AlGa<sub>3</sub>Sb<sub>4</sub> [Amm2], +2.4% axial strain in the [001] direction / HSE06 hybrid DFT (remark: without LO-TO splitting) / top zone-centre optical mode 325 1/cm
CaO<sub>4</sub>S [Pmn2<sub>1</sub>] / PET-OMAD-S (machine-learned potential) / atomic volume 12.7 Å^3/atom [expt.: CaO4S (Cmcm): volume = 12.76 Å³/atom (diffraction)]
AlBrHgS [P3m1], fixed HgAlSCl cell / vdW-DF3-opt2 / minimum optical phonon frequency ω<sub>min</sub> at the Γ point (imaginary modes negative) 24.16 1/cm
Al<sub>6</sub>Ga<sub>2</sub>Mn [P-62m] / r2SCAN meta-GGA (remark: without LO-TO splitting) / top zone-centre optical mode 336 1/cm
AlNbPd [P6<sub>3</sub>/mmc] / SevenNet-0 (machine-learned potential) / atomic volume 16.1 Å^3/atom
CuIn [P6<sub>3</sub>/mmc], +3% uniaxial deformation along [1-100], cell otherwise fixed / MACE-MPA-0 (machine-learned potential) / strain energy 3.880 meV atom⁻¹ / σ (uniaxial, tension positive) 2.068 GPa
Na4CuNCl2 [Immm] / HSE06 hybrid DFT / theoretical E<sub>gap</sub> 1.01 eV
AlNbO<sub>6</sub>Sr<sub>2</sub> [Fm-3m] / DFT (PBEsol) (remark: without LO-TO splitting) / top zone-centre optical mode 838 1/cm
Pd<sub>2</sub>Pt<sub>3</sub> [P-3m1] / MS0 / atomic volume 14.6 Å^3/atom
Cu3ScAl2O6 [C2/m] / SCAN (remark: doubtful: it includes the strain energy of another functional's geometry) / alloy formation enthalpy from the R-3m parent compounds CuAlO<sub>2</sub> and CuScO<sub>2</sub> 36.96 meV atom⁻¹
Bi<sub>2</sub>BrIMg<sub>2</sub>S<sub>4</sub> [Cm] / r²SCANh / alloy formation enthalpy from the C2/m parent compounds MgBiS<sub>2</sub>Br and MgBiS<sub>2</sub>I -2.498 meV atom⁻¹
Pb4SSeTe2 [R-3m, no. 166] / DFT-LDA / minimum optical phonon frequency ω<sub>min</sub> at the Γ point (imaginary modes negative) 27.47 1/cm
TeCl3 [Cm], at 2 GPa / rVV10 / minimum optical phonon frequency ω<sub>min</sub> at the Γ point (imaginary modes negative) 52.64 1/cm
CuFePd<sub>2</sub> [P4/mmm] / r²SCAN+rVV10 / atomic volume 13.3 Å^3/atom
CsRbGaInO4 [P2/m] / r²SCAN+D3(BJ) / minimum optical phonon frequency ω<sub>min</sub> at the Γ point (imaginary modes negative) 44.78 1/cm / orientationally averaged electronic relative permittivity ε<sub>r</sub>,∞ 3.999 / long-wavelength refractive index n<sub>∞</sub> averaged over polarisation directions 2.000
La2Ru3Pt [R-3m] / BLYP (remark: doubtful: it includes the strain energy of another functional's geometry) / ΔH<sub>f</sub> -0.39 eV per atom
La<sub>4</sub>S<sub>4</sub>SeTe [C2/m] / r2SCAN meta-GGA / largest normal-mode wavenumber at the simulation cell's Brillouin-zone center 289.4 1/cm / alloy formation enthalpy from the Immm parent compounds La<sub>2</sub>S<sub>2</sub>Te and La<sub>2</sub>S<sub>2</sub>Se 9.552 meV atom⁻¹
CuF<sub>6</sub>Pt [R-3], +2% axial strain in the [0001] direction / DFT (PBEsol) / atomic volume 12.3 Å^3/atom [expt.: unstrained CuF6Pt (P-1): volume = 12.28 Å³/atom (diffraction)]
AlGa<sub>3</sub>O<sub>10</sub>Zn<sub>4</sub> [Fmm2] / DFT (PBEsol) / effective mass of electrons 0.21 m₀
AlAs<sub>2</sub>Ga<sub>2</sub>Sb<sub>5</sub> [R3m] / DFT (PBEsol) / minimum optical phonon frequency ω<sub>min</sub> at the Γ point (imaginary modes negative) -25.02 1/cm
TlSe3Cl [R3m] / DFT-LDA (remark: doubtful) / orientationally averaged electronic relative permittivity ε<sub>r</sub>,∞ 8.514 / long-wavelength refractive index n<sub>∞</sub> averaged over polarisation directions 2.918
Ag<sub>3</sub>As<sub>4</sub>LiSr<sub>4</sub> [I-42m] / DFT (PBEsol) / atomic volume 23.4 Å^3/atom
Au<sub>4</sub>H<sub>4</sub>SSe<sub>3</sub> [Cm] / rVV10 / ρ 7.101 g cm⁻³ / average distance from each atom to its closest neighbor 1.783 Å / unit-cell edge length a 12.53 Å / b 7.215 Å / lattice parameter c 6.331 Å / ∠(a, c) of the conventional cell 119.9 deg
VGeAs [I4mm] / DFT (PBEsol) (remark: without LO-TO splitting) / top zone-centre optical mode 252 1/cm
Fe<sub>2</sub>Nb<sub>9</sub>Ru [C2/m] / DFT (PBEsol) / minimum optical phonon frequency ω<sub>min</sub> at the Γ point (imaginary modes negative) 104.5 1/cm
Ga3AlN3As [Pm], -2.4% biaxial strain in the (001) plane / LAK / theoretical E<sub>gap</sub> 0.00 eV
Ba2LaAgF8 [I4/mmm] / r2SCAN meta-GGA / minimum optical phonon frequency ω<sub>min</sub> at the Γ point (imaginary modes negative) 42.59 1/cm / orientationally averaged electronic relative permittivity ε<sub>r</sub>,∞ 2.420 / long-wavelength refractive index n<sub>∞</sub> averaged over polarisation directions 1.556 / signed birefringence (n<sub>ε</sub> − n<sub>ω</sub>) 0.000
Al<sub>3</sub>Ru<sub>2</sub> [P-3m1] / AM05 / ΔH<sub>f</sub> -0.38 eV per atom
2H-AgAlO<sub>2</sub>, +2.25% uniaxial deformation along [1-100], cell otherwise fixed / OFR2 / strain energy 4.750 meV atom⁻¹ / σ (uniaxial, tension positive) 6.258 GPa
HgZn3STe3 [P3m1] / MACE-MPA-0 (machine-learned potential) / atomic volume 29.2 Å^3/atom
CoGeV [P6<sub>3</sub>/mmc] / HSE06 hybrid DFT (remark: doubtful: the average over energy may be far from the value at the Fermi level itself, and can even change the other way) / D(E) averaged from about 0.2 eV below to about 0.2 eV above E<sub>F</sub> 0.721 states/eV per atom
Co<sub>2</sub>ZnZr [I4/mmm], fixed VCo<sub>2</sub>Zn cell / PET-OMat-S (machine-learned potential) / minimum optical phonon frequency ω<sub>min</sub> at the Γ point (imaginary modes negative) 254.0 1/cm